Relaxed structures from a DFT study of I on S's site in ZnS (F-43m)

They can include metastable forms and reference structures, such as a clean host or a free molecule. Learned potentials proposed many of the starting structures, and made any amorphous part.

A periodic cell (IS26Zn27, charge +1), relaxed in r2SCAN:
54
Lattice="-8.0852 0 8.0852 0 8.0852 8.0852 -8.0852 8.0852 0" pbc="T T T"
Zn -5.393 2.708 2.704
Zn -2.704 5.402 2.709
Zn -0.219 2.923 2.914
Zn -5.193 7.897 2.908
S -4.045 4.048 4.048
S -6.762 6.715 4.075
S -9.468 9.419 4.081
Zn -2.703 2.716 5.4
Zn -10.786 5.404 5.397
Zn -5.385 5.399 5.392
Zn -0.013 5.403 5.401
Zn -8.083 8.104 5.421
Zn -2.697 8.085 5.393
Zn -5.402 10.786 5.425
S -6.766 4.076 6.715
S -9.439 6.746 6.742
S -4.041 6.737 6.739
S -12.108 9.421 6.72
S -9.436 12.133 6.744
S -6.741 9.437 6.756
Zn -5.186 2.922 7.882
Zn -0.213 7.897 7.888
Zn -8.086 5.431 8.095
Zn -2.696 5.398 8.082
Zn -10.763 8.103 8.095
Zn -5.39 8.089 8.088
Zn -8.093 10.793 8.089
Zn -2.728 10.786 8.097
Zn -5.4 13.462 8.097
S -9.468 4.078 9.416
S -12.11 6.72 9.422
S -6.744 6.751 9.441
I -14.827 9.436 9.441
S -9.427 9.434 9.437
S -4.056 9.438 9.439
S -6.738 12.122 9.436
S -12.102 12.161 9.464
S -9.461 14.8 9.46
Zn -5.399 5.431 10.782
Zn -8.094 8.093 10.79
Zn -2.724 8.103 10.78
Zn -10.755 10.784 10.779
Zn -8.082 13.457 10.778
S -9.438 6.737 12.134
S -6.739 9.434 12.125
S -9.441 12.137 12.138
S -12.129 14.831 12.137
S -12.104 9.462 12.164
S -14.804 12.164 12.166
Zn -5.4 8.102 13.459
Zn -8.083 10.784 13.45
S -9.466 9.463 14.8
S -12.131 12.135 14.828
S -14.808 14.804 14.809

A periodic cell (IS26Zn27, charge -1), relaxed in r2SCAN with forces of up to 0.12 eV/Å left:
54
Lattice="-8.0852 0 8.0852 0 8.0852 8.0852 -8.0852 8.0852 0" pbc="T T T"
Zn -5.402 2.71 2.697
Zn -8.078 5.387 2.69
Zn -5.172 7.883 2.802
Zn -2.475 5.2 2.914
Zn -0.764 3.466 3.458
S -6.741 6.733 4.049
S -4.166 4.033 4.096
S -9.45 9.322 4.056
Zn -0.205 5.211 5.187
Zn -2.611 2.78 5.307
Zn -10.782 5.401 5.391
Zn -5.421 5.419 5.401
Zn -8.087 8.095 5.396
S -6.742 4.064 6.714
S -9.431 6.746 6.732
S -4.053 6.759 6.743
S -12.082 9.402 6.697
S -6.737 9.448 6.731
S -9.484 12.126 6.86
Zn -5.201 2.84 7.895
Zn -0.11 7.887 7.871
Zn -10.781 2.72 8.078
Zn -13.465 5.421 8.086
Zn -8.081 5.422 8.066
Zn -2.71 5.425 8.114
Zn -10.8 8.057 8.111
Zn -5.395 8.12 8.087
Zn -8.087 10.796 8.091
S -9.372 4.015 9.271
S -6.73 6.759 9.427
S -9.437 9.435 9.415
S -4.04 9.448 9.433
S -6.732 12.133 9.427
S -12.101 12.151 9.437
S -9.436 14.816 9.438
S -12.008 6.599 9.482
I -14.862 9.455 9.476
Zn -5.371 5.424 10.774
Zn -8.074 8.141 10.769
Zn -2.704 8.094 10.777
Zn -10.772 10.777 10.772
S -9.433 6.921 12.144
S -12.118 9.441 12.138
S -6.719 9.433 12.135
S -14.668 12.116 12.08
S -9.429 12.121 12.126
S -12.119 14.83 12.127
Zn -10.795 8.146 13.493
Zn -13.469 10.808 13.475
Zn -8.076 10.778 13.465
Zn -13.497 16.145 13.496
S -14.858 14.694 14.722
S -9.439 9.443 14.814
S -12.125 12.132 14.823

A periodic cell (IS26Zn27, atomic moments summing to 0.5 μB), relaxed in r2SCAN:
54
Lattice="-8.0852 0 8.0852 0 8.0852 8.0852 -8.0852 8.0852 0" pbc="T T T"
Zn -5.391 5.392 0.003
Zn -5.39 2.695 2.695
Zn -2.625 5.326 2.751
Zn -5.212 7.919 2.839
Zn -0.645 3.359 3.338
S -4.084 4.03 4.061
S -6.743 6.714 4.058
S -9.466 9.356 4.076
Zn -0.044 5.332 5.331
Zn -2.68 2.705 5.374
Zn -10.781 5.395 5.392
Zn -5.39 5.398 5.389
Zn -8.079 8.091 5.4
S -6.75 4.065 6.706
S -9.435 6.745 6.73
S -4.04 6.737 6.738
S -12.109 9.412 6.725
S -6.73 9.433 6.736
S -9.448 12.117 6.778
Zn -5.221 2.868 7.915
Zn -0.144 7.922 7.91
Zn -8.075 5.431 8.065
Zn -2.693 5.397 8.085
Zn -10.775 8.081 8.096
Zn -5.387 8.095 8.081
Zn -8.085 10.783 8.086
S -9.433 4.067 9.326
S -12.076 6.677 9.447
S -6.728 6.745 9.425
S -9.429 9.427 9.429
S -4.038 9.431 9.425
S -6.731 12.118 9.431
S -12.095 12.15 9.446
S -9.448 14.801 9.439
I -14.888 9.503 9.505
Zn -5.37 5.429 10.772
Zn -8.079 8.099 10.776
Zn -2.707 8.09 10.775
Zn -10.76 10.78 10.776
Zn -8.077 13.468 10.77
S -9.425 6.789 12.132
S -12.1 9.441 12.146
S -6.732 9.427 12.127
S -9.427 12.13 12.125
S -14.719 12.155 12.133
S -12.117 14.827 12.133
Zn -10.779 8.091 13.474
Zn -5.396 8.084 13.468
Zn -13.469 10.785 13.485
Zn -8.082 10.779 13.456
S -9.45 9.439 14.797
S -12.13 12.129 14.826
S -14.828 14.771 14.779
Zn -10.791 10.785 16.162

A periodic cell (IS26Zn27, atomic moments summing to 0.5 μB), relaxed in r2SCAN with forces of up to 0.18 eV/Å left:
54
Lattice="-8.0852 0 8.0852 0 8.0852 8.0852 -8.0852 8.0852 0" pbc="T T T"
Zn -0.133 2.859 2.831
Zn -5.207 7.951 2.834
S -4.017 4.034 4.02
S -6.722 6.709 4.035
S -9.423 9.416 4.044
Zn -5.345 0.004 5.342
Zn -5.364 5.393 5.364
Zn -2.597 8.02 5.441
Zn -8.055 8.085 5.381
Zn -10.754 10.776 5.367
S -6.726 4.063 6.687
S -9.409 6.722 6.708
S -4.061 6.713 6.731
S -12.078 9.416 6.702
S -6.71 9.42 6.719
S -9.414 12.078 6.715
Zn -0.588 7.465 7.448
Zn -5.208 2.862 7.899
Zn -2.65 5.401 8.045
Zn -8.061 5.402 8.065
Zn -10.739 8.081 8.066
Zn -5.376 8.079 8.069
Zn -8.061 10.772 8.062
I -14.903 9.319 9.3
S -9.432 4.062 9.402
S -12.094 6.713 9.401
S -6.709 6.719 9.415
S -9.403 9.421 9.411
S -4.023 9.424 9.414
S -12.082 12.126 9.422
S -6.713 12.12 9.41
S -9.47 14.776 9.499
Zn -8.055 8.078 10.748
Zn -10.763 5.393 10.757
Zn -2.695 8.089 10.774
Zn -10.751 10.759 10.764
Zn -5.368 10.781 10.754
Zn -13.454 13.471 10.764
Zn -8.067 13.46 10.757
S -9.395 6.713 12.061
S -6.706 9.424 12.096
S -14.794 12.131 12.135
S -9.409 12.11 12.097
S -12.099 14.806 12.106
S -12.048 9.399 12.159
Zn -8.053 10.787 13.426
Zn -10.758 13.458 13.446
Zn -8.088 5.411 13.486
Zn -13.446 10.759 13.454
S -14.703 14.778 14.742
S -9.431 9.534 14.779
S -12.108 12.109 14.792
Zn -13.449 13.455 16.139
Zn -10.78 10.791 16.155

A periodic cell (IS26Zn27, charge -1), relaxed in r2SCAN with forces of up to 0.11 eV/Å left:
54
Lattice="-8.0852 0 8.0852 0 8.0852 8.0852 -8.0852 8.0852 0" pbc="T T T"
Zn -5.399 2.715 2.687
Zn -8.102 5.441 2.7
Zn -0.171 2.83 2.859
Zn -5.287 7.845 2.933
S -3.976 3.998 3.946
S -9.421 9.327 4.025
S -6.671 6.547 4.171
Zn -8.02 8.01 5.365
Zn -10.764 10.746 5.356
Zn -5.406 10.768 5.399
Zn -5.05 5.115 5.728
S -9.456 6.748 6.734
S -4.04 6.987 6.728
S -12.091 9.352 6.683
S -6.769 9.434 6.734
S -9.359 12.089 6.657
S -6.934 4.006 6.793
Zn -4.751 3.352 7.409
Zn -3.078 5.096 7.695
Zn -0.242 7.85 7.978
Zn -8.132 5.42 8.09
Zn -10.782 8.098 8.086
Zn -5.422 8.154 8.112
Zn -8.096 10.805 8.074
Zn -2.72 10.768 8.094
Zn -5.408 13.462 8.091
S -9.468 4.054 9.431
S -12.12 6.717 9.425
S -6.76 6.751 9.434
I -14.776 9.426 9.398
S -9.446 9.448 9.427
S -6.756 12.127 9.437
S -9.559 14.648 9.367
S -4.046 9.432 9.462
S -12.201 12.102 9.604
Zn -10.768 16.091 10.714
Zn -10.777 5.401 10.763
Zn -5.412 5.423 10.803
Zn -8.095 8.114 10.768
Zn -10.789 10.806 10.781
S -9.437 6.755 12.115
S -12.133 9.439 12.124
S -6.755 9.448 12.126
S -9.447 12.126 12.124
S -12.145 14.829 12.144
S -14.828 12.143 12.155
Zn -10.76 8.163 13.443
Zn -8.086 5.404 13.458
Zn -5.412 8.099 13.462
Zn -8.119 10.797 13.467
Zn -10.788 13.477 13.469
S -9.449 9.437 14.821
S -12.141 12.115 14.825
S -14.826 14.795 14.801

A periodic cell (IS63Zn64, charge +1), relaxed in r2SCAN:
128
Lattice="-10.7802 0 10.7802 0 10.7802 10.7802 -10.7802 10.7802 0" pbc="T T T"
Zn -5.397 2.698 2.698
Zn -2.726 5.42 2.701
Zn -5.361 8.055 2.701
Zn -0.224 2.921 2.917
Zn -7.866 10.562 2.916
S -4.044 4.041 4.044
S -6.738 6.734 4.043
S -9.447 9.395 4.078
S -12.163 12.112 4.078
Zn -8.083 2.697 5.383
Zn -2.725 2.701 5.42
Zn -5.391 5.39 5.39
Zn -0.006 5.42 5.42
Zn -13.477 8.085 5.391
Zn -8.079 8.055 5.42
Zn -2.696 8.085 5.391
Zn -10.777 10.785 5.418
Zn -5.361 10.774 5.42
Zn -8.089 13.472 5.419
S -6.737 4.04 6.736
S -9.451 6.735 6.737
S -4.042 6.734 6.738
S -12.13 9.429 6.737
S -6.737 9.43 6.74
S -14.823 12.108 6.738
S -9.433 12.126 6.747
S -12.128 14.821 6.74
Zn -5.36 2.702 8.055
Zn -13.478 5.393 8.084
Zn -8.079 5.42 8.055
Zn -2.695 5.39 8.085
Zn -16.169 8.085 8.084
Zn -10.784 8.092 8.091
Zn -5.39 8.084 8.085
Zn -0.006 8.055 8.056
Zn -13.47 10.777 8.092
Zn -8.083 10.778 8.091
Zn -2.725 10.774 8.056
Zn -10.784 13.478 8.092
Zn -5.397 13.479 8.091
Zn -8.082 16.165 8.092
S -9.45 4.078 9.396
S -12.131 6.737 9.43
S -6.737 6.737 9.433
S -14.824 9.43 9.431
S -9.432 9.431 9.434
S -4.044 9.43 9.433
S -17.483 12.114 9.399
S -12.127 12.125 9.434
S -6.738 12.125 9.433
S -14.821 14.821 9.433
S -9.432 14.82 9.434
S -12.128 17.514 9.433
Zn -7.865 2.921 10.559
Zn -0.222 10.563 10.561
Zn -10.778 5.422 10.783
Zn -5.36 5.42 10.774
Zn -13.47 8.092 10.776
Zn -8.083 8.092 10.778
Zn -2.725 8.055 10.774
Zn -16.145 10.785 10.784
Zn -10.779 10.782 10.782
Zn -5.397 10.778 10.778
Zn -13.469 13.478 10.778
Zn -8.087 13.473 10.781
Zn -2.725 13.473 10.783
Zn -10.783 16.164 10.778
Zn -5.398 16.165 10.777
Zn -8.09 18.84 10.784
S -12.165 4.077 12.111
S -14.823 6.735 12.11
S -9.433 6.745 12.128
S -17.484 9.396 12.115
S -12.127 9.431 12.128
S -6.738 9.431 12.128
I -20.214 12.129 12.132
S -14.814 12.126 12.128
S -9.433 12.126 12.128
S -4.052 12.126 12.128
S -12.127 14.82 12.128
S -6.739 14.819 12.127
S -17.482 14.857 12.144
S -14.822 17.516 12.146
S -9.432 17.507 12.128
S -12.163 20.176 12.142
Zn -8.089 5.421 13.472
Zn -10.784 8.092 13.478
Zn -5.396 8.092 13.479
Zn -13.469 10.778 13.477
Zn -8.087 10.781 13.473
Zn -2.723 10.785 13.472
Zn -16.142 13.472 13.472
Zn -10.78 13.474 13.474
Zn -13.469 16.164 13.479
Zn -8.083 16.164 13.477
Zn -10.777 18.838 13.471
S -12.129 6.737 14.824
S -14.821 9.43 14.823
S -9.432 9.431 14.822
S -12.128 12.125 14.823
S -6.739 12.125 14.822
S -14.823 14.823 14.826
S -9.433 14.819 14.822
S -17.515 17.517 14.826
S -12.13 17.516 14.825
S -14.823 20.21 14.825
S -17.482 12.141 14.859
S -20.197 14.857 14.859
Zn -8.082 8.092 16.165
Zn -10.783 10.778 16.164
Zn -5.397 10.777 16.164
Zn -13.469 13.479 16.164
Zn -16.169 16.173 16.172
Zn -10.784 16.164 16.163
S -12.128 9.43 17.517
S -14.823 12.143 17.518
S -9.433 12.126 17.509
S -17.516 14.823 17.519
S -12.131 14.824 17.518
S -20.196 17.515 17.518
S -14.823 17.517 17.518
S -17.517 20.21 17.519
Zn -8.089 10.786 18.839
Zn -10.777 13.473 18.835
S -12.164 12.143 20.177
S -14.824 14.824 20.211
S -17.516 17.517 20.212
S -20.2 20.177 20.179

A periodic cell (IS26Zn27, charge +1), relaxed in HSE06:
54
Lattice="-8.0852 0 8.0852 0 8.0852 8.0852 -8.0852 8.0852 0" pbc="T T T"
Zn -5.393 2.702 2.699
Zn -2.7 5.401 2.708
Zn -0.216 2.923 2.91
Zn -5.193 7.894 2.903
S -4.048 4.046 4.049
S -6.761 6.721 4.073
S -9.456 9.42 4.071
Zn -2.699 2.711 5.395
Zn -10.782 5.4 5.392
Zn -5.389 5.402 5.395
Zn -0.011 5.401 5.397
Zn -8.088 8.101 5.423
Zn -2.702 8.089 5.398
Zn -5.397 10.788 5.426
S -6.765 4.074 6.72
S -9.443 6.741 6.743
S -4.048 6.741 6.747
S -12.109 9.42 6.722
S -6.74 9.435 6.746
S -9.436 12.13 6.746
Zn -5.189 2.918 7.884
Zn -0.208 7.894 7.888
Zn -8.087 5.431 8.095
Zn -2.698 5.402 8.086
Zn -10.758 8.105 8.098
Zn -5.394 8.097 8.09
Zn -8.088 10.788 8.09
Zn -2.73 10.787 8.092
Zn -5.405 13.461 8.1
S -9.464 4.072 9.414
S -12.107 6.718 9.419
S -6.737 6.746 9.436
I -14.833 9.444 9.446
S -9.431 9.441 9.445
S -4.048 9.434 9.438
S -6.745 12.124 9.444
S -12.108 12.158 9.461
S -9.461 14.807 9.46
Zn -5.399 5.429 10.784
Zn -8.088 8.093 10.783
Zn -2.725 8.101 10.785
Zn -10.76 10.788 10.783
Zn -8.084 13.465 10.78
S -9.437 6.745 12.136
S -6.747 9.44 12.127
S -9.434 12.134 12.132
S -12.131 14.827 12.14
S -12.109 9.458 12.159
S -14.803 12.155 12.162
Zn -5.402 8.105 13.454
Zn -8.086 10.788 13.455
S -9.461 9.459 14.806
S -12.13 12.143 14.828
S -14.807 14.804 14.805

A periodic cell (IS26Zn27, net moment 1 μB), relaxed in HSE06:
54
Lattice="-8.0852 0 8.0852 0 8.0852 8.0852 -8.0852 8.0852 0" pbc="T T T"
Zn -5.386 5.387 0.004
Zn -5.393 2.708 2.699
Zn -2.621 5.319 2.74
Zn -5.219 7.928 2.825
Zn -0.638 3.35 3.331
S -4.071 4.032 4.061
S -6.746 6.724 4.054
S -9.461 9.353 4.067
Zn -0.038 5.33 5.327
Zn -2.669 2.704 5.37
Zn -10.782 5.405 5.392
Zn -5.395 5.395 5.383
Zn -8.08 8.093 5.404
Zn -5.387 10.782 5.409
S -6.749 4.06 6.711
S -9.429 6.743 6.738
S -4.038 6.735 6.731
S -12.11 9.409 6.723
S -6.738 9.433 6.743
S -9.445 12.124 6.771
Zn -5.231 2.851 7.926
Zn -0.132 7.93 7.916
Zn -8.068 5.427 8.073
Zn -2.69 5.399 8.088
Zn -10.775 8.079 8.098
Zn -5.381 8.099 8.077
Zn -8.089 10.789 8.085
Zn -2.717 10.78 8.081
S -9.427 4.052 9.321
S -12.077 6.678 9.443
S -6.728 6.759 9.426
S -9.425 9.426 9.426
S -4.049 9.435 9.439
S -12.097 12.146 9.445
S -6.734 12.122 9.427
S -9.437 14.803 9.442
I -14.916 9.522 9.528
Zn -5.377 5.426 10.764
Zn -8.084 8.1 10.781
Zn -2.709 8.088 10.771
Zn -10.757 10.777 10.772
Zn -8.076 13.461 10.775
S -9.431 6.78 12.131
S -12.107 9.447 12.144
S -6.726 9.426 12.122
S -14.716 12.146 12.129
S -9.435 12.129 12.131
S -12.126 14.827 12.125
Zn -8.075 10.778 13.45
Zn -10.777 8.1 13.475
Zn -5.401 8.079 13.471
S -9.445 9.451 14.803
S -12.123 12.131 14.819
S -14.823 14.766 14.786

A periodic cell (IS26Zn27, charge -1), relaxed in HSE06 with forces of up to 0.12 eV/Å left:
54
Lattice="-8.0852 0 8.0852 0 8.0852 8.0852 -8.0852 8.0852 0" pbc="T T T"
Zn -5.406 2.714 2.703
Zn -5.177 7.886 2.791
Zn -2.451 5.19 2.939
Zn -0.725 3.418 3.42
S -6.744 6.739 4.049
S -4.164 4.039 4.098
S -9.449 9.319 4.055
Zn -0.231 5.201 5.16
Zn -2.605 2.79 5.301
Zn -10.782 5.404 5.393
Zn -5.425 5.423 5.41
Zn -8.082 8.099 5.405
S -6.743 4.057 6.718
S -9.426 6.744 6.733
S -4.056 6.765 6.749
S -12.081 9.4 6.697
S -6.741 9.455 6.739
S -9.483 12.13 6.857
Zn -5.212 2.82 7.906
Zn -0.096 7.89 7.877
Zn -10.783 2.719 8.08
Zn -13.462 5.426 8.082
Zn -8.071 5.423 8.068
Zn -2.717 5.426 8.117
Zn -10.802 8.051 8.111
Zn -5.398 8.123 8.09
Zn -8.093 10.8 8.098
S -9.365 4.011 9.272
S -6.73 6.762 9.426
S -9.438 9.432 9.415
S -4.045 9.453 9.436
S -12.106 12.143 9.438
S -6.73 12.135 9.425
S -9.438 14.821 9.44
S -12.004 6.595 9.485
I -14.878 9.472 9.495
Zn -5.373 5.425 10.765
Zn -8.069 8.142 10.765
Zn -2.712 8.096 10.773
Zn -10.766 10.777 10.77
Zn -8.076 13.472 10.771
S -9.436 6.938 12.144
S -12.124 9.447 12.132
S -6.718 9.431 12.136
S -14.667 12.112 12.073
S -9.428 12.127 12.125
S -12.12 14.828 12.122
Zn -10.803 8.154 13.499
Zn -13.472 10.806 13.478
Zn -8.075 10.777 13.461
Zn -13.496 16.14 13.498
S -14.86 14.691 14.715
S -9.435 9.447 14.82
S -12.123 12.131 14.82

A periodic cell (IS26Zn27, net moment 1 μB), relaxed in HSE06:
54
Lattice="-8.0852 0 8.0852 0 8.0852 8.0852 -8.0852 8.0852 0" pbc="T T T"
Zn -5.395 2.705 2.697
Zn -2.7 5.396 2.708
Zn -0.227 2.932 2.912
Zn -5.181 7.883 2.914
S -4.05 4.044 4.045
S -6.762 6.713 4.071
S -9.463 9.419 4.071
Zn -2.701 2.715 5.392
Zn -10.786 5.403 5.39
Zn -5.385 5.397 5.392
Zn -0.018 5.395 5.39
Zn -8.086 8.098 5.413
Zn -2.702 8.08 5.391
Zn -5.398 10.785 5.42
S -6.771 4.075 6.709
S -9.442 6.746 6.736
S -4.049 6.738 6.742
S -12.11 9.419 6.714
S -6.744 9.435 6.746
S -9.437 12.128 6.741
Zn -5.181 2.932 7.869
Zn -0.228 7.879 7.867
Zn -8.089 5.432 8.087
Zn -2.702 5.395 8.074
Zn -10.766 8.099 8.09
Zn -5.394 8.094 8.083
Zn -8.092 10.789 8.086
Zn -2.732 10.785 8.087
Zn -5.402 13.463 8.093
S -9.468 4.076 9.404
S -12.106 6.714 9.417
S -6.742 6.751 9.433
I -14.834 9.428 9.434
S -9.432 9.435 9.434
S -4.055 9.435 9.435
S -6.744 12.125 9.435
S -12.104 12.16 9.462
S -9.467 14.796 9.453
Zn -5.398 5.429 10.779
Zn -8.091 8.096 10.783
Zn -2.723 8.099 10.778
Zn -10.758 10.785 10.779
Zn -8.086 13.464 10.776
S -9.436 6.741 12.127
S -6.741 9.437 12.124
S -9.44 12.138 12.129
S -12.13 14.829 12.132
S -12.103 9.46 12.158
S -14.802 12.159 12.158
Zn -8.089 10.786 13.446
Zn -5.4 8.098 13.455
S -9.469 9.462 14.794
S -12.133 12.139 14.823
S -14.811 14.798 14.797

A periodic cell (IS26Zn27, charge +1), relaxed in DD-RSH-CAM:
54
Lattice="-8.0852 0 8.0852 0 8.0852 8.0852 -8.0852 8.0852 0" pbc="T T T"
Zn -5.392 2.702 2.7
Zn -2.7 5.401 2.702
Zn -0.213 2.92 2.908
Zn -5.195 7.896 2.901
S -4.046 4.048 4.051
S -6.767 6.724 4.072
S -9.454 9.416 4.068
Zn -2.699 2.704 5.396
Zn -10.782 5.4 5.392
Zn -5.394 5.401 5.395
Zn -0.005 5.4 5.397
Zn -8.088 8.1 5.425
Zn -2.702 8.093 5.398
Zn -5.396 10.787 5.429
S -6.77 4.073 6.721
S -9.444 6.741 6.742
S -4.046 6.74 6.745
S -12.111 9.415 6.725
S -6.74 9.435 6.748
S -9.438 12.133 6.744
Zn -5.192 2.915 7.887
Zn -0.206 7.896 7.89
Zn -8.087 5.432 8.095
Zn -2.698 5.401 8.091
Zn -10.756 8.103 8.098
Zn -5.393 8.095 8.089
Zn -8.089 10.788 8.089
Zn -2.732 10.787 8.092
Zn -5.404 13.458 8.1
S -9.463 4.071 9.409
S -12.109 6.721 9.414
S -6.737 6.748 9.436
I -14.833 9.448 9.446
S -9.429 9.441 9.444
S -4.05 9.434 9.438
S -6.745 12.123 9.444
S -12.109 12.158 9.467
S -9.459 14.809 9.465
Zn -5.399 5.43 10.785
Zn -8.089 8.091 10.785
Zn -2.727 8.1 10.785
Zn -10.758 10.787 10.783
Zn -8.084 13.462 10.781
S -9.439 6.743 12.138
S -6.747 9.441 12.126
S -9.435 12.136 12.133
S -12.13 14.827 12.141
S -12.11 9.464 12.157
S -14.798 12.154 12.16
Zn -5.401 8.104 13.453
Zn -8.086 10.787 13.453
S -9.459 9.464 14.807
S -12.13 12.145 14.827
S -14.802 14.807 14.807

A periodic cell (IS26Zn27, net moment 1 μB), relaxed in DD-RSH-CAM:
54
Lattice="-8.0852 0 8.0852 0 8.0852 8.0852 -8.0852 8.0852 0" pbc="T T T"
Zn -5.388 5.388 0.004
Zn -5.394 2.7 2.698
Zn -2.623 5.323 2.744
Zn -5.225 7.93 2.823
Zn -0.628 3.331 3.322
S -4.077 4.031 4.057
S -6.746 6.72 4.055
S -9.464 9.344 4.072
Zn -0.04 5.331 5.33
Zn -2.672 2.705 5.369
Zn -10.781 5.398 5.392
Zn -5.389 5.397 5.386
Zn -8.075 8.088 5.407
Zn -5.384 10.781 5.407
S -6.748 4.063 6.707
S -9.432 6.743 6.734
S -4.041 6.742 6.737
S -12.112 9.406 6.726
S -6.736 9.438 6.741
S -9.443 12.119 6.773
Zn -5.234 2.848 7.929
Zn -0.128 7.932 7.923
Zn -8.067 5.426 8.068
Zn -2.691 5.398 8.084
Zn -10.774 8.076 8.098
Zn -5.386 8.099 8.08
Zn -8.087 10.787 8.09
Zn -2.713 10.78 8.077
S -9.429 4.058 9.322
S -12.079 6.681 9.442
S -6.729 6.753 9.427
S -9.43 9.43 9.428
S -4.045 9.437 9.431
S -12.095 12.147 9.444
S -6.732 12.123 9.43
S -9.444 14.803 9.442
I -14.914 9.53 9.529
Zn -5.372 5.425 10.763
Zn -8.08 8.103 10.776
Zn -2.713 8.086 10.768
Zn -10.758 10.779 10.776
Zn -8.077 13.462 10.772
S -9.424 6.786 12.127
S -12.106 9.446 12.144
S -6.731 9.43 12.128
S -9.431 12.131 12.128
S -14.716 12.15 12.13
S -12.121 14.826 12.128
Zn -10.777 8.095 13.472
Zn -5.399 8.079 13.468
Zn -8.081 10.779 13.454
S -9.447 9.446 14.801
S -12.126 12.131 14.823
S -14.821 14.773 14.785

A periodic cell (IS26Zn27, charge -1), relaxed in DD-RSH-CAM with forces of up to 0.14 eV/Å left:
54
Lattice="-8.0852 0 8.0852 0 8.0852 8.0852 -8.0852 8.0852 0" pbc="T T T"
Zn -5.408 2.713 2.701
Zn -5.178 7.887 2.787
Zn -2.454 5.191 2.941
Zn -0.701 3.388 3.398
S -6.745 6.741 4.045
S -4.171 4.041 4.098
S -9.447 9.308 4.053
Zn -0.232 5.203 5.163
Zn -2.6 2.794 5.296
Zn -10.78 5.401 5.391
Zn -5.429 5.426 5.411
Zn -8.078 8.094 5.408
S -6.747 4.058 6.719
S -9.428 6.745 6.733
S -4.057 6.766 6.75
S -12.078 9.403 6.693
S -6.742 9.456 6.74
S -9.484 12.133 6.865
Zn -5.215 2.818 7.909
Zn -0.092 7.891 7.878
Zn -10.787 2.717 8.081
Zn -13.462 5.426 8.082
Zn -8.07 5.427 8.069
Zn -2.719 5.429 8.121
Zn -10.804 8.05 8.111
Zn -5.397 8.123 8.089
Zn -8.092 10.8 8.1
S -9.366 4.014 9.273
S -6.73 6.766 9.426
S -9.44 9.433 9.413
S -4.047 9.455 9.436
S -12.107 12.143 9.442
S -6.729 12.138 9.424
S -9.435 14.823 9.441
S -11.998 6.589 9.488
I -14.88 9.476 9.496
Zn -5.372 5.428 10.763
Zn -8.068 8.144 10.764
Zn -2.715 8.092 10.769
Zn -10.766 10.776 10.772
Zn -8.077 13.47 10.772
S -9.437 6.945 12.144
S -6.717 9.432 12.137
S -12.128 9.451 12.132
S -14.667 12.113 12.073
S -9.428 12.127 12.125
S -12.12 14.829 12.124
Zn -10.806 8.156 13.502
Zn -13.471 10.804 13.481
Zn -8.076 10.775 13.461
Zn -13.496 16.139 13.499
S -14.864 14.684 14.708
S -9.435 9.45 14.824
S -12.124 12.133 14.821

A periodic cell (IS26Zn27, net moment 1 μB), relaxed in DD-RSH-CAM:
54
Lattice="-8.0852 0 8.0852 0 8.0852 8.0852 -8.0852 8.0852 0" pbc="T T T"
Zn -5.393 2.703 2.7
Zn -2.696 5.393 2.705
Zn -0.234 2.942 2.921
Zn -5.173 7.874 2.92
S -4.046 4.041 4.042
S -6.766 6.715 4.075
S -9.459 9.412 4.063
Zn -2.702 2.705 5.392
Zn -10.787 5.399 5.391
Zn -5.385 5.39 5.396
Zn -0.016 5.391 5.387
Zn -8.094 8.095 5.413
Zn -2.7 8.079 5.39
Zn -5.393 10.788 5.422
S -6.787 4.072 6.714
S -9.445 6.743 6.734
S -4.056 6.743 6.747
S -12.114 9.411 6.721
S -6.745 9.436 6.742
S -9.438 12.126 6.741
Zn -5.173 2.942 7.86
Zn -0.232 7.873 7.86
Zn -8.097 5.433 8.083
Zn -2.707 5.391 8.077
Zn -10.765 8.095 8.084
Zn -5.396 8.101 8.087
Zn -8.093 10.788 8.083
Zn -2.734 10.787 8.08
Zn -5.401 13.468 8.089
S -9.465 4.072 9.392
S -12.105 6.715 9.41
S -6.743 6.749 9.435
I -14.825 9.443 9.435
S -9.435 9.437 9.431
S -4.05 9.438 9.437
S -6.743 12.127 9.435
S -12.109 12.154 9.475
S -9.469 14.8 9.457
Zn -5.392 5.431 10.785
Zn -8.091 8.101 10.782
Zn -2.724 8.094 10.784
Zn -10.755 10.786 10.786
Zn -8.087 13.468 10.778
S -9.429 6.741 12.122
S -6.74 9.436 12.126
S -9.436 12.142 12.126
S -12.128 14.827 12.135
S -12.107 9.467 12.157
S -14.789 12.156 12.153
Zn -8.096 10.786 13.444
Zn -5.394 8.094 13.455
S -9.467 9.468 14.796
S -12.138 12.142 14.827
S -14.806 14.8 14.795
